Computed values

tetragonal BeTe (beryllium telluride) [P42/mnm]
functional: HSE06
calculated direct band gap: 2.90 eV
experiment: BeTe (F-43m): smallest direct gap 4.1 eV (298 K)

trigonal CMoN3NbTa2 [P3m1]
functional: Meep, on r2SCAN
polarization extinction ratio (PER) of the wire grid at 365 nm: 44.3 dB
wire grid polarizer transmission (365 nm): 59 %

Sc4Zr3O12 [P-1]
functional: HSE06
calculated band-gap energy: 5.77 eV

V3BC2 [Cmcm]
functional: r2SCAN
incompressibility: 294 GPa

pyrochlore Lu2O7Pt2, temperature: 300, mass of: Pt, mass: 106.4
functional: Boltzmann equation in r2SCAN, with Pt's mass set to 106.4
off-diagonal share of the phonon thermal conductivity at 300 K from r2SCAN Boltzmann transport with one atomic species assigned a different mass: 3.00 %
4-phonon to total scattering rate ratio τ_4ph⁻¹/τ_tot⁻¹ for heat-carrying modes with one element's mass rescaled (phonon BTE, r2SCAN, 300 K): 5.0 %
κ-weighted median phonon MFP at 300 K with mass substitution on one element (Boltzmann transport, r2SCAN meta-GGA): 258.2 nm
lattice thermal conductivity along the a axis at 300 K from the Boltzmann transport equation in r2SCAN with the atomic mass of one element changed: 12.81 W m⁻¹ K⁻¹
phonon thermal conductivity along the b axis at T = 300 K from r²SCAN Boltzmann transport calculations with the mass of one atomic species modified: 12.81 W m⁻¹ K⁻¹
c-axis lattice thermal conductivity at 300 K from the Boltzmann transport equation in r2SCAN with the atomic mass of one element altered: 12.81 W m⁻¹ K⁻¹

orthorhombic AgBrCl2Tl2 [Pnma]
functional: r2SCAN
atomic volume: 30.3 A^3/atom

rhombohedral HgNiO2 [R-3m]
functional: r2SCAN+U
mass density: 9.34 g/cc
energy relative to competing phases: 12 meV atom⁻¹

rhombohedral N3ScW [R-3]
functional: r2SCAN
mass density: 7.72 g/cc
energy relative to competing phases: 58 meV atom⁻¹
cohesive energy per atom: 6.37 eV/atom

Mo3O3N [P63/m], gap: HSE06
functional: Meep, on r2SCAN
reticle-induced offset in best focus between two pitches: 9.7 nm
image contrast of the mask's dense lines: 99.9 %

trigonal Al2Be2MgN4 [P-3m1]
functional: HSE06
ε_s: 11.8

FrPbAt3 [R-3c], (10-11) surface
functional: r2SCAN+rVV10
surface energy γ: 0.21 J/m²

YSiBrF4 [P21/m], (001) surface
functional: r2SCAN
surface energy γ: 0.01 J/m²

tetragonal Pb4Se5Sr [I4/mmm]
functional: r2SCAN+rVV10
mass density: 7.44 g/cc
energy relative to competing phases: 4 meV atom⁻¹
cohesive energy per atom: 3.80 eV/atom

hexagonal BeGeTb [P63/mmc]
functional: r2SCAN
remark: 4f moments left out
magnetization M: 0.00 μB per atom

orthorhombic GeF2 (germanium(II) fluoride) [P212121]
functional: r2SCAN+D4
atomic volume: 15.6 A^3/atom
experiment: volume 16.73 Å³/atom (diffraction)

ThPtSi3 [I4mm]
functional: r2SCAN
magnetization M: 0.00 μB per atom

tetragonal BeGa2O4 [I-42d]
functional: DD-r2SCANH with spin-orbit coupling
lowest direct band-to-band transition energy minus band gap in DD-r2SCANH: 0.00 eV

rhombohedral Ba4Bi2CdO12Zn [R-3m]
functional: r2SCAN+rVV10
plasma energy along the a direction: 2.23 eV
intraband plasma frequency for b-axis polarisation: 2.23 eV
plasma energy along the c direction: 2.06 eV
maximum directional plasma frequency ω_p,max: 2.23 eV

tetragonal Cs4Na4Sb [I4/m], (321) surface
functional: r2SCAN
remark: perhaps lowered by a distortion
surface energy γ: 0.07 J/m²

monoclinic O4RuV [P2/c]
functional: r2SCAN
magnetization M: 0.00 μB per atom

delafossite CuCoO2 [R-3m], temperature: 300, mass of: Cu, mass: 6.9
functional: Boltzmann equation in r2SCAN+U+rVV10, with Cu's mass set to 6.9
off-diagonal fraction of the phonon thermal conductivity at 300 K in an r2SCAN+U BTE calculation with the mass of one atomic species changed: 0.00 %
τ_4ph⁻¹/τ_tot⁻¹ of heat-carrying modes (300 K, BTE, r²SCAN+U, modified mass for one element): 8.0 %
phonon mean free path at 50% cumulative lattice thermal conductivity at 300 K (BTE, r2SCAN+U, one element's mass changed): 170.1 nm
κ_lat(300 K) along the a axis from the BTE with r2SCAN+U force constants and mass substitution on one element: 137.39 W m⁻¹ K⁻¹
b-axis lattice thermal conductivity κ_l at T = 300 K from Boltzmann transport theory in r2SCAN+U, with one element assigned a different mass: 137.39 W m⁻¹ K⁻¹
c-axis lattice thermal conductivity at 300 K from the Boltzmann transport equation in r2SCAN+U with the atomic mass of one element modified: 108.65 W m⁻¹ K⁻¹

trigonal AsSc4Se3 [P-3m1]
functional: PBEsol
mass density: 5.16 g/cc
energy relative to competing phases: -2 meV atom⁻¹
DOS at E_F: 0.42 per eV per atom

famatinite Cu3S4Sb [I-42m]
functional: r2SCAN
luminous transmittance in daylight (10 nm film): 57 %
plasmonic figure of merit −ε′/ε″ at 633 nm: 0.00
R(633 nm): 28 %
reflectance difference between polarizations at 633 nm: 5 points
mean interband contribution to Im ε between 800 and 2500 nm: 11.5
spectrally averaged (700–1350 nm) volume-normalised absorption of a small nanosphere in water: 7.3 μm² per μm³

monoclinic CdS2Sb2Se2 [C2/m], (101) surface
functional: r2SCAN+D4
surface energy γ: 0.29 J/m²

orthorhombic GaPt [Pnma]
functional: r2SCAN
mass density: 13.10 g/cc
energy relative to competing phases: -73 meV atom⁻¹
cohesive energy per atom: 4.95 eV/atom
DOS at E_F: 0.25 per eV per atom

trigonal Nb5Ti [P-3m1], (10-10) surface
functional: r2SCAN+rVV10
surface energy γ: 2.68 J/m²

orthorhombic As2Rb2Ti [Ibam]
functional: r2SCAN+rVV10
mass density: 3.66 g/cc
energy relative to competing phases: -58 meV atom⁻¹
cohesive energy per atom: 3.34 eV/atom

orthorhombic Ba4OP2 [Cmce]
functional: r2SCAN
calculated band-gap energy: 1.27 eV

CsHgSb [I4/mmm]
functional: the Bethe-Salpeter equation (on r2SCAN's bands)
S_1 exciton binding energy (BSE): 0.615 eV
energy difference ΔE between the first non-dark singlet state and the lowest singlet state: 615 meV
exciton singlet–triplet splitting: 34.7 meV

2H-tungsten telluride
functional: r2SCAN+rVV10
atomic volume: 26.5 A^3/atom

orthorhombic O5Tm2Zr [Cmcm]
functional: r2SCAN0
mass density: 7.13 g/cc
energy relative to competing phases: 43 meV atom⁻¹

monoclinic LiO18Sn5Sr3Y3 [P21/m], (10-1) surface
functional: r2SCAN
surface energy γ: 0.83 J/m²